ScPd$_2$Te$_3$ (P$\bar{3}$m1) by WC -> average DOS within approximately ±0.4 eV of the Fermi level 0.510 states/eV per atom
WGe$_2$ (Fddd) by r2SCAN meta-GGA -> average DOS within approximately ±0.2 eV of the Fermi level 0.434 states/eV per atom
CH$_2$ClI (Pna2$_1$), 2 GPa by PET-MAD-S 1.6+D3(BJ) (machine-learned potential) -> volume per atom 16.8 Å3/atom; vs measured: CH2ClI (Pna21) at ambient pressure: volume = 20.71 Å³/atom (180 K, diffraction)
Pb3SnCd2S6 (P-3m1) by MACE-MPA-0 (machine-learned potential) -> ΔH$_f$ -0.50 eV atom⁻¹
NiBaO2 (P3_121, no. 152), up-up-down spin configuration by mBEEF -> magnetization M 0.17 μ_B/atom
SnHf$_2$ (I4/mcm) by r2SCAN meta-GGA -> calculated energy band gap 0.00 eV
Pt$_3$Nb$_2$S$_4$Se$_6$ (P3m1) by r2SCAN+D3(BJ) -> calculated energy band gap 0.00 eV
SnCr$_2$Nb$_6$ (Imm2), (001) biaxial strain, ε = +3% by rMS-RPBEl -> average DOS within approximately ±0.2 eV of the Fermi level 1.065 states/eV per atom, energy relative to the unstrained structure 22.46 meV per atom, average in-plane stress (tensile positive) 7.295 GPa
CuCoRuTi$_3$ (I4/mmm), I4/mmm configuration, 100% heteroatomic pairs by MACE-MPA-0 (machine-learned potential) -> B$_0$ 151 GPa
HfK$_2$PoO$_6$ (Fm$\bar{3}$m) by r2SCAN meta-GGA -> Hill-averaged shear modulus G$_H$ 105.2 GPa, E$_{Hill}$ 256.9 GPa, C11 351.8 GPa, C12 54.48 GPa, C44 83.20 GPa
Co$_3$PtFe$_2$Re$_4$ (P4mm) by PET-OMat-S (machine-learned potential) -> C11 193.3 GPa, C12 331.7 GPa, C13 190.3 GPa, C33 237.7 GPa, C44 132.5 GPa
gamma-MnS, 0.5 GPa by mBEEF (remark: not the ground state) -> magnetization M 2.50 μ_B/atom
C$_{10}$H$_8$I$_2$N$_2$Pd (C2/c) by mBJ -> calculated energy band gap 2.05 eV
Te (P3121), +5.4% shear strain between [11-20] and [1-100] by PBEsol+D3 -> calculated energy band gap 0.00 eV; vs measured: unstrained Te (P3221): band gap = 0.33 eV
V4W (R-3m) by MACE-MPA-0 (machine-learned potential) -> ΔH$_f$ -0.04 eV atom⁻¹
Ag2BiSbSe4 (Cmme) by DFT-LDA -> calculated energy band gap 0.00 eV